Simulation summary

compound, symmetry, system, functional, remark, result, measured
hexagonal PbInLi2, P63/mmc, -, PBEsol, "doubtful: differences from other cells or methods may come from unequal k-meshes, smearings or other settings", lowest optical phonon at the zone centre (negative if imaginary) -51.34 cm⁻¹, -
TaTiN2, P-6m2, -, PBEsol, -, volume 10.1 Å³/atom, -
tetragonal SnHf3O8, P4/mmm, -, r²SCAN, -, volume 10.8 Å³/atom, -
TaNb3P4, C2, -2% uniaxial strain along [100], PBEsol, -, calculated band gap 0.00 eV, -
Li2ZrTeO6, R3, -, r²SCAN, -, volume 10.7 Å³/atom, volume 10.69 Å³/atom (diffraction)
tetragonal NbInBa2O6, P4/mmm, (001) in-plane biaxial strain of -0.5%, vdW-DF2, doubtful: the gap is so narrow that the bands may be inverted, hole mass (harmonic mean over directions) 0.661 m_e, -
monoclinic GaIn3Se4, Cm, +1.2% strain applied along the [010] axis, r2SCAN+D3(BJ)-ATM, -, "energy relative to the unstrained cell 0.827 meV/atom; uniaxial stress, positive in tension 0.764 GPa", -
tetragonal Ni6Pt5Mn, P4/mmm, (001) in-plane biaxial strain of -2%, PBEsol, -, "density of states within about 0.4 eV of the Fermi level 1.443 states/eV per atom; spin polarisation near the Fermi level -20.42 %; largest spin moment on one atom 3.267 μB; energy relative to the unstrained cell 8.400 meV/atom; mean in-plane stress, positive in tension -5.790 GPa", -
1T-TiSe2, -, at a pressure of 4.5 GPa, GFN1-xTB (tight binding), doubtful: it relaxed to a cell whose proportions differ from the given one's by over 8%, lowest optical phonon at the zone centre (negative if imaginary) 136.3 cm⁻¹, -
Mg2CdO3, C2/m, "+1.5% biaxial strain in the (100) plane, other dimensions held", LDA, -, calculated smallest direct gap 2.325 eV, -
cubic CeOS, F-43m, -, SevenNet-0 (machine-learned potential), without LO-TO splitting, highest zone-center phonon 294 cm-1, -
orthorhombic Sn2Ag2Ni3Au, Pmm2, -, SevenNet-l3i5 (machine-learned potential), without LO-TO splitting, highest zone-center phonon 188 cm-1, -
tetragonal TaYO4, P-4m2, -, r²SCAN, -, volume 11.4 Å³/atom, TaYO4 (P2/c): volume 12.21 Å³/atom (diffraction)
orthorhombic Mn2CdKF7, Imma, -, PBE+U, -, lattice constant a 7.551 Å; lattice constant b 7.862 Å; lattice constant c 11.15 Å, -
γ′-Ni3Al, Pm-3m, -, AM05, doubtful, volume 10.8 Å³/atom, -
monoclinic AlGa2InO6, Cm, (001) in-plane biaxial strain of +0.8%, PBEsol, doubtful, hole mass (harmonic mean over directions) 1.780 m_e, -
hexagonal PbSiC2, P63mc, -, PBE, -, lattice constant a 3.417 Å; lattice constant c 11.37 Å; density 7.495 g/cm³; mean distance to the nearest neighbour 1.982 Å, -
Rh, Fm-3m, -, PBEsol, -, density 12.62 g/cm³; mean distance to the nearest neighbour 2.675 Å; lattice constant a 3.783 Å; mean distance from the Rh site to its 12 nearest neighbours 2.675 Å, "density 12.5 g/cm³ (fcc, 298 K), a = 3.804 Å (fcc)"
hexagonal BAs, P63/mmc, (0001) in-plane biaxial strain of +1%, LDA, -, lowest optical phonon at the zone centre (negative if imaginary) 23.25 cm⁻¹, -
SrCo2P2, I4/mmm, +0.8% uniaxial strain along [001], PBEsol, -, lattice constant a 3.709 Å; lattice constant c 11.54 Å; density 5.596 g/cm³; mean distance to the nearest neighbour 2.378 Å; shortest distance from Co to its first shell of neighbours 2.188 Å; longest distance from Co to its first shell of neighbours 2.188 Å, "unstrained SrCo2P2 (ThCr2Si2 type, I4/mmm): a = 3.794, c = 11.61 Å"
Zn2Al2O5, P63/mmc, at 4 GPa, PBEsol, -, volume 10.0 Å³/atom, -
rhombohedral Li3K3PAs, R3m, (0001) in-plane biaxial strain of -0.8%, PBEsol, -, calculated smallest direct gap 1.249 eV, -
monoclinic Zn2MgO3, Cm, (001) in-plane biaxial strain of +1%, PBE, -, "hole mass (harmonic mean over directions) 0.702 m_e; energy relative to the unstrained cell 1.516 meV/atom; mean in-plane stress, positive in tension 1.995 GPa", -
CuPt-ordered GaInSb2, -, (0001) in-plane biaxial strain of -1.5%, r²SCAN, -, volume 31.3 Å³/atom, -
β-GaS, P63/mmc, +3% biaxial strain in the (0001) plane, PBE+D3, -, "energy relative to the unstrained cell 14.44 meV/atom; mean in-plane stress, positive in tension 3.454 GPa", -
beta-LiAl, Fd-3m, -, PET-OMAD-S (machine-learned potential), without LO-TO splitting, highest zone-center phonon 359 cm-1, -
BiAs3Se2Te4, -, isolated sheet, HSE06, -, ionization potential 5.34 eV, -
tetragonal Zr2CaSrO6, P4/mmm, -, PBE, without LO-TO splitting, highest zone-center phonon 776 cm-1, -
B2 HfRu, Pm-3m, -, r²SCAN, -, elastic constant C44 87.58 GPa; Poisson's ratio (Hill average) 0.280; longitudinal speed of sound in a polycrystal 5.086 km/s; transverse speed of sound in a polycrystal 2.812 km/s; elastic Debye temperature 364.5 K, -
Na2HCl, R-3m, -0.5% biaxial strain in the (10-10) plane, PBE, -, strain normal to the (10-10) plane 0.397 %, -
Zn4InAlO7, P63/mmc, -, SevenNet-0 (machine-learned potential), without LO-TO splitting, highest zone-center phonon 647 cm-1, -
TaMoIr3Co3, Pm, -, optB88-vdW, doubtful: it includes the strain energy of another functional's geometry, formation energy -0.35 eV/atom, -